Computed values

Crystal	Symmetry	Case	observed	Method	Remark	Result
In2Ga2AlP5	C222	-	-	HSE06 hybrid DFT	-	calculated bandgap 2.17 eV
CaGa2	P6/mmm	-	a = 4.323, c = 4.323 Å (AlB2 type)	GGA-PBEsol	-	lattice parameter a 4.329 Å; c-axis lattice parameter 3.937 Å; density 4.665 g/cm³; mean nearest-neighbour (NN) spacing 2.727 Å
wurtzite AlN	P63mc	+0.8% biaxial strain in the (11-20) plane	unstrained AlN (P63mc): volume 10.43 Å³/atom (diffraction)	GGA-PBEsol	-	atomic volume 10.6 A^3/atom
CuCdZn4O6	Cm	-	-	SevenNet-l3i5 (machine-learned potential)	-	atomic volume 13.0 A^3/atom
ZrSSe	-	freestanding sheet	-	GGA-PBE	-	harmonic mean of the directional hole effective masses 0.198 m_0
HfVN2	P-6m2	-	-	r2SCAN meta-GGA	-	density 8.919 g/cm³; mean nearest-neighbour (NN) spacing 2.064 Å; lattice parameter a 3.575 Å; c-axis lattice parameter 4.330 Å; avg. NN distance at the V site (4 neighbors) 2.089 Å
MoC	P63/mmc	-	-	vdW-DF	doubtful: the average over energy may be far from the value at the Fermi level itself, and can even change the other way	density of electronic states g(E) within roughly 0.4 eV on either side of the Fermi level 0.374 states/eV per atom
Y3Si6N11	P4bm	+3% biaxial strain in the (001) plane, other dimensions held	-	r2SCAN meta-GGA	-	mean nearest-neighbour (NN) spacing 1.833 Å; shortest Si–neighbor distance in the first coordination shell 1.705 Å; longest Si–X distance (X = first-shell neighbor) 1.779 Å
NaCl-type ZrAs	-	-	-	r2SCAN+rVV10	without LO-TO splitting	highest phonon wavenumber at q = 0 (without LO–TO splitting) 232 1/cm
Sc2InN3	C2/m	+1.8% shear strain between [010] and [001]	-	PET-OMat-S (machine-learned potential)	-	strain-induced change in total energy 1.439 meV/atom; σ_shear 2.088 GPa
Co3Pd4Ni3	Cm	-	-	EAM (force field)	-	atomic volume 12.8 A^3/atom
NbW2MoS8	P3m1	+1.6% biaxial strain in the (0001) plane, other dimensions held	-	PBE+D3(BJ)	-	mean nearest-neighbour (NN) spacing 2.431 Å; shortest S–neighbor distance in the first coordination shell 2.419 Å; longest S–X distance (X = first-shell neighbor) 2.452 Å
Fe3Pt5	Pm	-	-	GGA-PBEsol	-	atomic volume 13.9 A^3/atom
Sc2GaAlN4	P3m1	-3% biaxial strain in the (0001) plane	-	PET-OMAD-S+D3(BJ) (machine-learned potential)	-	strain-induced change in total energy 18.34 meV/atom; average in-plane stress (tensile positive) -8.536 GPa
PtNi3In4	R3	-	-	PW91	-	atomic volume 16.7 A^3/atom
Al2B2N3P	P3m1	-	-	PET-OMat-S (machine-learned potential)	without LO-TO splitting	highest phonon wavenumber at q = 0 (without LO–TO splitting) 1068 1/cm